First-principles data

| Crystal | Space group | System | Theory | Remark | Result | experiment |
|---|---|---|---|---|---|---|
| Y2HfO5 | Cmcm | +2.4% biaxial strain in the (001) plane | r²SCAN | - | length of lattice vector a 4.183 angstrom; lattice constant b 11.44 angstrom; unit-cell parameter c 10.65 angstrom; crystal density 5.686 g cm⁻³; mean nearest-neighbor separation 2.129 angstrom; minimum first-shell coordination distance d_min of Hf 2.021 angstrom | - |
| Pu2C3-type Y₂C₃ | - | - | PBEsol | - | atomic volume 13.4 Å3/atom | - |
| LaCmBr₃Cl₃ | P-6, #174 | under uniaxial strain of +3% in the [11-20] direction, other dimensions fixed | r2SCAN50 | - | computed bandgap energy 7.65 eV | - |
| GaAlFe₂Cr₄ | Pmmn, #59 | (010) plane strained biaxially by -3% | HSE06 | - | computed bandgap energy 0.00 eV | - |
| FeCo5Al4 | P4/mmm | at 5 GPa | PBEsol | - | atomic volume 11.0 Å3/atom | - |
| Ru₄TiGe₃ | I4/mmm, #139 | - | HISS | - | computed bandgap energy 0.00 eV | - |
| CuCoLa₂O₆ | R-3, #148 | - | PBEsol | - | atomic volume 11.2 Å3/atom | - |
| Bi₂CaS₄ | I422, #97 | in the CaIn₂S₄ lattice | r²SCAN | - | mean nearest-neighbor separation 2.764 angstrom; mean Bi-site bond distance (CN = 4) 2.712 angstrom | - |
| ZrHfBa₂F₁₂ | C222, #21 | (100) plane strained biaxially by +0.5% | M08-SO | - | computed direct band gap 12.32 eV | - |
| CoFe₃Ir₄Sr₈ | R3m, #160 | - | PBEsol+SOC | - | DOS within ~0.4 eV of EF 0.905 states/eV per atom; highest spin magnetic moment among all atomic sites 2.175 μB; magnitude of the largest atomic orbital magnetic moment 0.062 μB | - |
| Hg₄CoY₅ | P4/mmm, #123 | at 2 GPa | r²SCAN | - | computed bandgap energy 0.00 eV | - |
| CoIr₄Ru₃ | Amm2, #38 | under uniaxial strain of -1.5% in the [100] direction | PBEsol | - | computed bandgap energy 0.00 eV | - |
| Hg₂Mg₂Sr | I4/mmm, #139 | - | rev-vdW-DF2 | doubtful: it includes the strain energy of another functional's geometry | ΔHf -0.40 eV atom⁻¹ | - |
| TaNbN2 | Cm | at 6 GPa | PBEsol | - | atomic volume 12.5 Å3/atom | - |
| β1-UK₂F₆ | - | - | HSE06 | - | computed bandgap energy 3.53 eV | - |
| double perovskite Ba2MnWO6 | Fm-3m | - | PBEsol | not the ground state | atomic volume 13.5 Å3/atom | - |
| FeBSi | C2/m, #12 | - | MACE-MPA-0 (machine-learned potential) | - | ΔHf -0.25 eV atom⁻¹ | - |
| C₁₀H₁₂N₂O₈S₂ | P-1, #2 | (001) plane strained biaxially by -1% | GLLB-SC | - | computed direct band gap 6.082 eV | - |
| PuCeBa₂O₆ | Fm-3m, #225 | - | r²SCAN | - | highest spin magnetic moment among all atomic sites 4.139 μB | - |
| InAlGa₄N₆ | Cmmm, #65 | under uniaxial strain of +0.8% in the [001] direction | PBEsol | - | atomic volume 9.9 Å3/atom | - |
| Li4Zn3 | P6/mmm | - | HSE06 | - | DOS within ~0.2 eV of EF 0.261 states/eV per atom | - |
| VFeO₄ | Cmmm, #65 | - | PBEsol | doubtful | atomic volume 9.1 Å3/atom | VFeO4 (Cmcm): volume = 11.86 Å³/atom (diffraction) |
| Hf₃S₄Se₂ | - | two-dimensional (2D) nanosheet | r²SCAN | - | ionisation energy 6.10 eV | - |
| C₂₉H₂₃OP | Cc, #9 | - | HSE06+D3(BJ) | - | computed direct band gap 4.468 eV | - |